Crystal; Space group; Case; Method; Remark; Result; measured
rhombohedral zinc germanium dinitride (ZnGeN₂); R3̄m; -; r²SCAN; -; calculated direct band gap 1.544 eV; ZnGeN2 (beta-NaFeO2-type orthorhombic, Pna21): band gap 3.4 eV (powder, UV-vis diffuse reflectance)
trigonal Nb₂Mo₂SSe₇; P3m1; -; optB88-vdW; -; density of states within about 0.4 eV of the Fermi energy 0.392 states/eV per atom; -
trigonal GaAl₂AsSb₂; P3m1; -; PBEsol; doubtful: the gap is so narrow that the bands may be crossed or inverted; calculated band gap E_g 0.05 eV; -
trigonal V₂Si₃C₅; P3m1; neutral C on the Si site (C_Si) (site 3 of 3), 40-atom simulation cell; PBE; -; "mean outward relaxation of the nearest neighbours around the defect -0.197 Å; largest host-atom relaxation distance 0.230 Å"; -
trigonal CsKBr₂; P3̄m1; (112̄0) facet, film thickness 9.4 Å; HSE06@PBE; -; electron affinity (EA) 1.45 eV; -
zinc-blende GaN; F-43m; (110) surface, 11.2 Å film; r²SCAN; -; ionisation energy 5.98 eV; "GaN (P63mc): ionisation energy 7.5 eV (p-type; sum of electron affinity and band gap)"
orthorhombic HfZrSi₂; Pmc2₁; (010) facet, film thickness 5.2 Å; r²SCAN; -; density of states within about 0.2 eV of the Fermi energy 0.921 states/eV per atom; -
MoReSe4; Cm; sheet, 1 layer; PBE; -; density of states within about 0.2 eV of the Fermi energy 0.425 states/eV per atom; -
trigonal SiH; P3̄m1; sheet, N = 2 layers; rev-vdW-DF2; -; electron affinity (EA) 3.20 eV; -
cubic gadolinium(II) oxide (GdO); F4̄3m; -; PBE; not the ground state; cell volume per atom 19.6 Å^3/atom; -
tetragonal IrPd₂NiGe₂; P4̄m2; neutral Pd monovacancy (V_Pd), 24-atom simulation cell; PBE; -; "mean outward relaxation of the nearest neighbours around the defect -0.007 Å; largest host-atom relaxation distance 0.108 Å"; -
WMo2; -; (010) film, about 9 Å thick ({110} on the underlying cubic axes), with Re for the outermost Mo; PBEsol; -; calculated band gap E_g 0.00 eV; -
orthorhombic CoAl₆; Immm; (010) facet, film thickness 5.6 Å; PBE; -; "average nearest-neighbor distance ⟨d_NN⟩ 2.569 Å; z_max − z_min of the slab's atomic positions 4.293 Å; min. internuclear distance 2.415 Å"; -
monoclinic Cr₃Fe₄; C2/m; (100) facet, film thickness 8.3 Å; PBEsol; doubtful; "density of states within about 0.2 eV of the Fermi energy 1.255 states/eV per atom; spin polarization near the Fermi level 16.04 %; maximum local spin moment 2.761 Bohr magnetons"; -
Na2Au2PbGe; Cm; neutral B interstitial, 24-atom cell; PBE; -; largest host-atom relaxation distance 0.404 Å; -
orthorhombic bismuth orthotantalate (BiTaO₄); Pmn2₁; -; LDA; doubtful: it includes the strain energy of another functional's geometry; formation enthalpy -2.50 eV atom⁻¹; -
hexagonal In₂SbI; P6₃mc; -; r2SCAN+D3(BJ); -; cell volume per atom 40.4 Å^3/atom; -
VSe; P63/mmc; (11-20) surface, 5.5 Å film; PET-OMat-S (machine-learned potential); not the ground state; specific surface energy 0.75 J m-2; -
bismuth(III) chloride (BiCl₃); -; sheet; LAK; -; calculated band gap E_g 3.93 eV; -
bct indium metal; -; (101) facet, film thickness 13.5 Å; PBE; -; work function φ 3.64 eV; In (tetragonal, I4/mmm): work function 4.12 eV
trigonal ScGe₂SbS₅; P3m1; sheet, 1L; r2SCAN+rVV10; -; cleaving energy 0.36 J m-2; -
BiSbSe₂Te; -; P replacing Te (P_Te) in a sheet, on 1 of 7 sublattice sites; LDA; doubtful; "total spin moment per cell 0.277 Bohr magnetons; maximum local spin moment 0.031 Bohr magnetons"; -
rhombohedral CdZn₄S₅; R3m; (112̄0) facet, film thickness 3.8 Å; PET-MAD-S 1.6 (machine-learned potential); -; specific surface energy 0.41 J m-2; -
YSc2Al2N5; C2/m; -; PBE; -; cell volume per atom 11.1 Å^3/atom; -